Calculated properties

Formula, Symmetry, System, Theory, Remark, Result, experimental value
Cu3ZnAl2, #123, -, AM05, doubtful: it includes the strain energy of another functional's geometry, energy relative to the Immm structure 12.08 meV/atom, -
Nb4W5, #139, uniaxial strain ε = +2.4% along [110], vdW-DF-C09, -, density of states within about 0.2 eV of the Fermi level 0.575 states/eV per atom, -
Ag2O, #62, -, PBEsol, -, volume 13.8 Å³ per atom, Ag2O (Pn-3m): volume 17.50 Å³/atom (diffraction)
Ge2As2Te5, P-3m1, +0.5% uniaxial strain along [0001], r2SCAN+rVV10, -, "energy relative to the unstrained cell 0.056 meV/atom; uniaxial stress, positive in tension 0.179 GPa", -
TbMnSb2, #129, +2.4% (001) biaxial strain, PBEsol, -, net moment 1.44 μB per atom, -
K2SnHfSe4, #10, "P2/m configuration, 46% heteroatomic pairs", LDA, doubtful: the gap is so narrow that the bands may be crossed or inverted, computed band gap 0.04 eV, -
CsBrF2, P63/mmc, -, BLYP, -, lowest optical phonon at the zone centre (negative if imaginary) 13.64 cm⁻¹, -
BaMnWO6, #149, -, LAK, -, largest spin moment on one atom 2.903 μB, -
Fe4CoNi3, #42, -, SevenNet-l3i5 (machine-learned potential), not the ground state, shear modulus (Hill average) 48.71 GPa; Young's modulus (Hill average) 122.0 GPa; highest zone-centre vibration of the computed cell 272.1 cm⁻¹; Poisson's ratio (Hill average) 0.252; longitudinal speed of sound in a polycrystal 4.097 km/s; transverse speed of sound in a polycrystal 2.358 km/s, -
PdIr3GeSi3, #146, -, PET-OMat-S (machine-learned potential), -, elastic constant C44 44.94 GPa; Poisson's ratio (Hill average) 0.378; longitudinal speed of sound in a polycrystal 4.706 km/s; transverse speed of sound in a polycrystal 2.087 km/s; elastic Debye temperature 290.2 K, -
CdHg3MgSe5, #21, -, MACE-MPA-0 (machine-learned potential), -, volume 30.1 Å³ per atom, -
1T-Lu2CCl2, -, -, rVV10, -, mean electron mass 0.41 electron masses, -